Simulation summary

CaMnO₂ (space group C2/m), biaxially strained by -1.6% in the (001) plane by PBE → cell parameter a 5.614 Å, b lattice parameter 3.249 Å, lattice constant c 5.682 Å, density 4.317 g cm⁻³, mean nearest-neighbour (NN) spacing 2.278 Å, shortest bond length from Mn to its first coordination sphere 2.256 Å
GeF2 (space group P212121), -0.5% biaxial strain in the (100) plane by rev-vdW-DF2 → cell parameter a 4.600 Å, b lattice parameter 5.167 Å, lattice constant c 7.918 Å, density 3.905 g cm⁻³, mean nearest-neighbour (NN) spacing 1.909 Å, shortest bond length from F to its first coordination sphere 1.902 Å [experimental value: GeF2 (P212121): a = 4.682, b = 5.158, c = 8.312 Å (diffraction, on the paper's own axes); unstrained GeF2 (orthorhombic, P212121): density 3.64 g/cm³ (298 K)]
AlB₅N₅P (space group P3m1) by r²SCAN+D3(BJ) → cell parameter a 2.570 Å, lattice constant c 20.96 Å, density 2.522 g cm⁻³, mean nearest-neighbour (NN) spacing 1.622 Å
Er₃FeCrS₇ (space group P6₃) by PBE → cell parameter a 9.313 Å, lattice constant c 6.295 Å
NbWTe₄, atomically thin sheet by PBEsol → cell parameter a 3.526 Å, b lattice parameter 6.112 Å, mean nearest-neighbour (NN) spacing 2.724 Å, thickness between the outermost atoms 3.831 Å, shortest bond length from W to its first coordination sphere 2.706 Å, longest W–neighbour distance in the first coordination sphere 2.731 Å
Nb4CN2 (space group I4/mmm), -0.75% biaxial strain in the (001) plane by r2SCAN → cell parameter a 4.388 Å, lattice constant c 8.738 Å, density 8.126 g cm⁻³, mean nearest-neighbour (NN) spacing 2.156 Å, shortest bond length from N to its first coordination sphere 2.184 Å, longest N–neighbour distance in the first coordination sphere 2.195 Å
Ta₃VN₄O₄ (space group Cm) by r2SCAN → cell parameter a 12.85 Å, b lattice parameter 3.856 Å, lattice constant c 6.591 Å, density 7.601 g cm⁻³, mean nearest-neighbour (NN) spacing 1.892 Å, angle β between the conventional lattice vectors a and c 107.2 degrees
HfTi₃Nb₂N₆ (space group P3m1), external pressure of 6 GPa by PBEsol → cell parameter a 3.024 Å, lattice constant c 14.97 Å, density 8.292 g cm⁻³, mean nearest-neighbour (NN) spacing 2.134 Å, shortest bond length from Hf to its first coordination sphere 2.179 Å, longest Hf–neighbour distance in the first coordination sphere 2.192 Å
LaHg₂ (space group P6/mmm), biaxially strained by -3% in the (0001) plane by PBE → cell parameter a 4.933 Å, lattice constant c 3.768 Å, density 11.30 g cm⁻³, mean nearest-neighbour (NN) spacing 3.037 Å, shortest bond length from La to its first coordination sphere 3.415 Å, longest La–neighbour distance in the first coordination sphere 3.768 Å [experimental value: unstrained LaHg2 (C32, P6/mmm): a = 4.956, c = 3.637 Å]
L12 PtAu₃, -0.5% [111] uniaxial strain by r2SCAN → cell parameter a 4.076 Å, density 19.27 g cm⁻³, mean nearest-neighbour (NN) spacing 2.876 Å, shortest bond length from Pt to its first coordination sphere 2.876 Å, longest Pt–neighbour distance in the first coordination sphere 2.889 Å, mean ε_trans 0.208 %
manganese monotelluride (space group P6₃/mmc), external pressure of 4 GPa by LDA → cell parameter a 3.909 Å, lattice constant c 5.032 Å, density 9.104 g cm⁻³, mean nearest-neighbour (NN) spacing 2.550 Å, shortest bond length from Mn to its first coordination sphere 2.516 Å, longest Mn–neighbour distance in the first coordination sphere 2.584 Å [experimental value: MnTe (hexagonal, P63/mmc) at ambient pressure: density 6 g/cm³ (298 K)]
TiNbSi4 (space group F222), +1% biaxial strain in the (100) plane by PBEsol → cell parameter a 4.761 Å, b lattice parameter 8.327 Å, lattice constant c 8.670 Å, density 4.891 g cm⁻³, mean nearest-neighbour (NN) spacing 2.552 Å, shortest bond length from Nb to its first coordination sphere 2.595 Å
Ni₄Si₃Ge (space group Pm), biaxially strained by -1.5% in the (001) plane by PBE → cell parameter a 5.132 Å, b lattice parameter 3.358 Å, lattice constant c 5.777 Å, density 6.533 g cm⁻³, mean nearest-neighbour (NN) spacing 2.294 Å, shortest bond length from Si to its first coordination sphere 2.272 Å
SiWO₅ (space group Pm) by PBEsol → cell parameter a 5.004 Å, b lattice parameter 3.259 Å, lattice constant c 6.283 Å, density 5.117 g cm⁻³, mean nearest-neighbour (NN) spacing 1.740 Å, angle β between the conventional lattice vectors a and c 112.4 degrees
W₆ZnSiSe₆ (space group P-6), +0.75% [0001] uniaxial strain by PBE → cell parameter a 8.264 Å, lattice constant c 4.630 Å, density 10.13 g cm⁻³, mean nearest-neighbour (NN) spacing 2.667 Å, shortest bond length from W to its first coordination sphere 2.597 Å, longest W–neighbour distance in the first coordination sphere 2.799 Å
Nb5CN4 (space group P-6m2) by PBEsol → cell parameter a 2.952 Å, lattice constant c 14.25 Å, density 8.224 g cm⁻³, mean nearest-neighbour (NN) spacing 2.209 Å, shortest bond length from N to its first coordination sphere 2.198 Å, longest N–neighbour distance in the first coordination sphere 2.252 Å
Ba₂ZnS₃ (space group Pnma), biaxially strained by -0.5% in the (001) plane by PBE → cell parameter a 12.11 Å, b lattice parameter 4.237 Å, lattice constant c 12.79 Å, density 4.416 g cm⁻³, mean nearest-neighbour (NN) spacing 2.647 Å, shortest bond length from Zn to its first coordination sphere 2.333 Å [experimental value: Ba2ZnS3 (Pnma): a = 12.05, b = 4.21, c = 12.65 Å (diffraction, on the paper's own axes); unstrained Ba2ZnS3 (orthorhombic, Pnma): density 4.5 g/cm³ (experimental)]
BaPbZrNbO₆ (space group P4mm), external pressure of 5 GPa by r2SCAN → cell parameter a 4.094 Å, lattice constant c 8.199 Å, density 7.547 g cm⁻³, mean nearest-neighbour (NN) spacing 2.196 Å
LuGaSn (space group Imma) by PBE → cell parameter a 5.267 Å, b lattice parameter 6.693 Å, lattice constant c 7.933 Å, density 8.632 g cm⁻³, mean nearest-neighbour (NN) spacing 2.889 Å
TaWN₂ (space group P3m1), biaxially strained by +2% in the (11-20) plane by PBE → cell parameter a 3.088 Å, lattice constant c 6.325 Å, density 12.81 g cm⁻³, mean nearest-neighbour (NN) spacing 2.002 Å, shortest bond length from W to its first coordination sphere 1.987 Å, longest W–neighbour distance in the first coordination sphere 2.135 Å
cubic strontium titanium oxide, biaxially strained by -2% in the (111) plane by PBEsol → cell parameter a 3.862 Å, density 5.293 g cm⁻³, mean nearest-neighbour (NN) spacing 2.085 Å, shortest bond length from Sr to its first coordination sphere 2.700 Å, longest Sr–neighbour distance in the first coordination sphere 2.762 Å, lattice strain perpendicular to the (111) planes 1.368 % [experimental value: unstrained SrTiO3 (Pm-3m): density 5.13 g/cm³ (synthetic); unstrained SrTiO3 (cubic perovskite, Pm-3m): a = 3.905 Å (bulk)]
Sr2LaMn3O7 (space group Pmmm) by PBE+U → cell parameter a 3.869 Å, b lattice parameter 4.109 Å, lattice constant c 11.86 Å
W₂MoO₉ (space group Cmmm), biaxially strained by -1.5% in the (100) plane by PBEsol → cell parameter a 7.417 Å, b lattice parameter 12.58 Å, lattice constant c 3.735 Å, density 5.793 g cm⁻³, mean nearest-neighbour (NN) spacing 1.879 Å, shortest bond length from O to its first coordination sphere 1.867 Å
ScGaB2N4 (space group Amm2) by PBEsol → cell parameter a 2.865 Å, b lattice parameter 5.649 Å, lattice constant c 8.837 Å, density 4.467 g cm⁻³, mean nearest-neighbour (NN) spacing 1.716 Å, shortest bond length from B to its first coordination sphere 1.585 Å
Hf₂TiMoN₄ (space group P4mm), external pressure of 6 GPa by r2SCAN → cell parameter a 3.105 Å, lattice constant c 8.785 Å, density 10.92 g cm⁻³, mean nearest-neighbour (NN) spacing 2.106 Å, shortest bond length from Hf to its first coordination sphere 2.107 Å, longest Hf–neighbour distance in the first coordination sphere 2.347 Å
MgCdZn₄S₆ (space group R3m) by LDA → cell parameter a 3.827 Å, lattice constant c 56.84 Å, density 4.082 g cm⁻³, mean nearest-neighbour (NN) spacing 2.320 Å
Na2NiVO4 (space group C2/m) by PBE → cell parameter a 10.81 Å, b lattice parameter 3.047 Å, lattice constant c 5.178 Å, density 4.335 g cm⁻³, mean nearest-neighbour (NN) spacing 2.068 Å, angle β between the conventional lattice vectors a and c 99.52 degrees
Ta₆CN₂ (space group P312) by LDA → cell parameter a 5.273 Å, lattice constant c 4.883 Å, density 15.90 g cm⁻³, mean nearest-neighbour (NN) spacing 2.141 Å, shortest bond length from Ta to its first coordination sphere 2.139 Å, longest Ta–neighbour distance in the first coordination sphere 2.149 Å
rhombohedral lithium metaniobate (space group R3c), -2% [1-100] uniaxial strain by r2SCAN → cell parameter a 5.067 Å, lattice constant c 13.95 Å, density 4.692 g cm⁻³, mean nearest-neighbour (NN) spacing 1.903 Å, shortest bond length from O to its first coordination sphere 1.867 Å, longest O–neighbour distance in the first coordination sphere 2.267 Å [experimental value: unstrained LiNbO3 (ferroelectric R3c): a = 5.143, c = 13.844 Å (hexagonal setting, XRD); unstrained LiNbO3 (trigonal, R3c): density 4.64 g/cm³ (X-ray density)]
AgAu₂ (space group Cmcm), biaxially strained by -1% in the (001) plane by PBE → cell parameter a 4.131 Å, b lattice parameter 12.24 Å, lattice constant c 4.217 Å, density 15.63 g cm⁻³, mean nearest-neighbour (NN) spacing 2.898 Å, shortest bond length from Ag to its first coordination sphere 2.897 Å
Co₆ZrSiGe₅ (space group P-6m2) by PBEsol → cell parameter a 4.979 Å, lattice constant c 7.657 Å, density 8.445 g cm⁻³, mean nearest-neighbour (NN) spacing 2.405 Å, shortest bond length from Zr to its first coordination sphere 2.613 Å, longest Zr–neighbour distance in the first coordination sphere 3.155 Å
TaW₂N₃ (space group P-6m2) by PBE → cell parameter a 2.899 Å, lattice constant c 8.668 Å, density 15.54 g cm⁻³, mean nearest-neighbour (NN) spacing 2.207 Å, shortest bond length from Ta to its first coordination sphere 2.226 Å, longest Ta–neighbour distance in the first coordination sphere 2.226 Å